* AlB$_{4}$N$_{5}$ (I-4, no. 82), at 6 GPa: DD-RSH-CAM calculated electronic band gap 6.15 eV
* Zn$_{4}$SeTe$_{3}$ (P4/mmm, no. 123): SevenNet-0 (machine-learned potential) (remark: without LO-TO splitting) top zone-centre optical mode 151 cm^-1
* Si (C2/m): PBEsol average volume per atom 20.8 Å³ per atom; vs lab value: Si (Fd-3m): volume = 20.02 Å³/atom (diffraction)
* Zr$_{3}$Ni$_{2}$Ga (P4/mmm, no. 123): HISS calculated electronic band gap 0.00 eV
* SnGeSi$_{6}$ (P-42m, no. 111): HSE06 average volume per atom 22.0 Å³ per atom
* HfHgCu$_{4}$ (F-43m, no. 216): HSE06 ΔH$_{f}$ -0.14 eV atom⁻¹
* LiHfIrPb (F-43m, no. 216): PBEsol on HSE06 bands with spin–orbit coupling μ$_{n}$ (directional avg., T = 300 K) 185.6 cm²/(V s)
* Y3HfZn4 (P4/mmm), on the lattice of Sc3HfZn4: HSE06 calculated electronic band gap 0.00 eV
* GaAlB$_{2}$N$_{4}$ (R3m, no. 160), +0.5% biaxial strain in the (0001) plane: PBEsol calculated electronic band gap 2.63 eV
* Ca$_{2}$FeO$_{3}$ (Immm, no. 71): BEEF-vdW (remark: not the ground state) average volume per atom 13.0 Å³ per atom
* Pb$_{3}$Ge$_{5}$ (Pmm2, no. 25): HSE06 average volume per atom 29.3 Å³ per atom
* Ba$_{2}$IrO$_{6}$ (Fm-3m, no. 225): MACE-MPA-0 (machine-learned potential) ΔH$_{f}$ -1.73 eV atom⁻¹
* Hf$_{2}$N$_{2}$Se (P6$_{3}$/mmc, no. 194), -0.75% biaxial strain in the (0001) plane: PET-OMat-S (machine-learned potential) lowest optical-branch frequency at the BZ center (negative for an imaginary mode) 51.58 cm^-1
* VS$_{2}$ (P6$_{3}$/mmc, no. 194), on the lattice of NbS2: LDA (VWN) calculated electronic band gap 0.00 eV
* TiPb$_{2}$O$_{6}$ (P-31m, no. 162): r²SCANh calculated smallest valence-to-conduction band gap at the same k-point 2.214 eV
* Mg2Zn3Se5 (I4/mmm): LDA (remark: doubtful: it includes the strain energy of another functional's geometry) ΔH$_{f}$ -0.73 eV atom⁻¹
* NbVO$_{5}$ (P4/nmm, no. 129), at 3 GPa: B1WC calculated electronic band gap 3.07 eV
* HfZr$_{3}$C$_{4}$ (Pm-3m, no. 221): r2SCAN electrical resistivity at 300 K 18.5 μΩ·cm
* Ta$_{2}$VC$_{3}$ (P4/mmm, no. 123): PET-OMat-S (machine-learned potential) C$_{44}$ 154.0 GPa, Poisson's ratio from the Hill-averaged bulk and shear moduli 0.247, longitudinal wave velocity of the polycrystalline aggregate 6.895 km s⁻¹, speed of sound (shear waves, polycrystal) 3.996 km s⁻¹, Debye temperature from elastic constants 600.4 K
* N2H8AtCl (F-43m): rVV10 directionally averaged hole effective mass (harmonic mean) 1.881 mₑ, ΔH$_{mix}$ relative to NH$_{4}$At (P-43m) and NH$_{4}$Cl (P-43m) 28.30 meV atom⁻¹
* Mg$_{2}$Zn$_{3}$O$_{5}$ (I4/mmm, no. 139), +1% biaxial strain in the (001) plane: PET-OMAD-S+D3(BJ) (machine-learned potential) strain-induced change in total energy 1.759 meV atom⁻¹, mean biaxial stress (tension positive) 2.914 GPa
* Ga2Al2P3As (P3m1), on the lattice of Ga2Al2P3Sb: PBEsol calculated electronic band gap 0.90 eV
* InGaP2 (Cmmm): optB88-vdW ΔH$_{mix}$ relative to GaP (P42/mnm) and InP (P42/mnm) 15.48 meV atom⁻¹
* CdI2-type SnSe$_{2}$: HSE06+D3 calculated electronic band gap 1.45 eV; vs lab value: optical gap = 1.21 eV (300 K, piezoreflectance)